DFT results

orthorhombic Cr2OSBr2 (Pmmn), under 1.5 GPa by TM → calculated energy gap 0.66 eV
3R-indium(II) selenide, +1% [1-100] uniaxial strain by HSE06+D3 → calculated energy gap 1.14 eV; vs experimental value: unstrained InSe (rhombohedral, R3m): band gap 1.32 eV (indirect)
orthorhombic HfZr4In (Cmmm) by HSE12s+SOC → calculated energy gap 0.00 eV
monoclinic RuTaO4 (P2/c) by HSE06 (remark: doubtful) → calculated energy gap 1.51 eV
AgCNS (C2/c) by evGW0@r2SCAN → calculated energy gap 3.93 eV; vs experimental value: AgCNS (C2/c): band gap 3.4 eV (powder, nanostructure, diffuse reflectance)
CsAsCl6 (F-43m), on the lattice of CsVCl6 by RS-DDH → calculated energy gap 4.47 eV
tetragonal Nb2MnCu9 (P4/mmm) by HSE06 (remark: not the ground state) → calculated energy gap 0.00 eV
Cu4Ge2TeSSe4 (Cm), -3% biaxial strain in the (010) plane, other dimensions held by HSE12 → calculated energy gap 1.29 eV
trigonal IrCo4Ag (P3m1) by PBEsol+SOC → calculated energy gap 0.00 eV
monoclinic ordered In0.25Al0.125Ga0.625P0.75As0.25 (Pm), in the unit cell of In2AlGa5P6Sb2 by HSE06 → calculated energy gap 1.34 eV
PbHfO3 (Ima2), +4.5% shear strain between [001] and [010] by HSE06 → calculated energy gap 3.13 eV; vs experimental value: unstrained PbHfO3 (perovskite, Pbam): band gap 3.4 eV (optical measurement)
Mg2CoCuO6 (R3), on the lattice of Mg2IrCuO6 by HSE06 (remark: doubtful) → calculated energy gap 0.00 eV
NbSn2S6 (C2/m), -3% uniaxial strain along [001] by rev-vdW-DF2 → calculated energy gap 0.00 eV
rhombohedral HgBe4S2Te3 (R3m) by GGA-PBEsol → calculated energy gap 0.00 eV
monoclinic HfNbO4 (C2/m), in the unit cell of HfVO4 by PBEsol+DMFT → calculated energy gap 0.00 eV
BiSO (I4/mmm) by HSE06 → calculated energy gap 1.12 eV